DFT results

CsFe2P2 (I4/mmm); r2SCAN+rVV10; mean atomic volume: 21.5 Å³/atom
K3Cu2S3 (P-62m); DFT (r2SCAN); mean atomic volume: 24.2 Å³/atom
AgIn2S3I (Ima2), temperature: 300; Boltzmann equation in PET-MAD, on a structure that the potential relaxed and DFT didn't; mean lattice thermal conductivity κL at room temperature (BTE, machine learning potential): 1.44 W m⁻¹ K⁻¹; lattice thermal conductivity along the most conductive direction at room temperature from the Boltzmann transport equation with a machine-learned potential: 1.66 W m⁻¹ K⁻¹; lowest directional lattice thermal conductivity at room temperature from the Boltzmann transport equation with a machine-learning interatomic potential: 1.13 W m⁻¹ K⁻¹; κph anisotropy ratio (max/min, 300 K, MLFF + BTE): 1.47; direction-averaged LTC in the isotopically pure limit at room temperature (MLP-based phonon BTE): 1.44 W m⁻¹ K⁻¹; average phonon linewidth-to-frequency ratio at room temperature from the Boltzmann transport equation with a machine-learned interatomic potential: 4.0 %
MgBeSi (P4/nmm); DFT (PBEsol); resistivity ρ at 300 K: 34.3 micro-ohm cm
NaLiTeO4 (Pmc21), window: 50 125; DFT (r2SCAN); strongest IR peak position (50–125 cm⁻¹): 102 cm^-1; integrated intensity of the strongest infrared band in the 50–125 cm⁻¹ region: 2 km/mol per formula unit; volume-normalised total infrared band strength in the range 50–125 cm⁻¹: 0.03 km/mol per Å³; fraction of the full-spectrum IR intensity in the strongest line between 50 and 125 cm⁻¹: 0.0 %; frequency of the highest optical mode at q = 0 neglecting LO–TO splitting: 790 cm^-1
TlBa2CaCu2O7 (P4/mmm); r2SCAN+rVV10; net transport spin polarization along the majority-spin direction: 0.0 %; rms Fermi velocity: 4.22 10⁵ m/s; lowest Drude plasma frequency in any crystal direction: 0.61 eV; ρλ figure of merit: 39.0 10⁻¹⁶ Ω m²; minimum ρλ over the transport axes: 27.4 10⁻¹⁶ Ω m²; product of bulk resistivity and mean free path along the least favourable axis: 261.5 10⁻¹⁶ Ω m²
Lu2O2IBr (Pmm2); DFT (r2SCAN); DOS effective mass of electrons mde: 0.50 m₀; electron effective mass in the lightest direction: 0.39 m₀; heaviest principal electron mass: 0.61 m₀; energy of the next band above the CBM at the same k-point, relative to the CBM: 0.50 eV; valence-band DOS effective mass: 3.12 m₀; effective hole mass mh* along the direction of smallest mass: 0.53 m₀
NaGaS (C2/m); DFT (r2SCAN); mean atomic volume: 21.8 Å³/atom
Mg2TlPb (Fm-3m); DFT (r2SCAN); total magnetic moment per atom: 0.00 μ_B/atom
CuRhO2 (P63/mmc); DFT (r2SCAN); mean atomic volume: 11.8 Å³/atom [observed: CuRhO2 (R-3m): volume 11.71 Å³/atom (diffraction)]
Ti2CN (Pmmn); DFT (r2SCAN); calculated density: 5.13 g cm⁻³; formation energy with respect to competing phases: -1 meV/atom; Fermi-level density of states: 0.29 per eV per atom
LiCa3NbN4 (P-1); an optimally tuned hybrid (PBE-based); tuned amount of Fock exchange in the short range: 15.3 %; quadratic spread of the Wannier function used to tune the functional: 2.00 Å²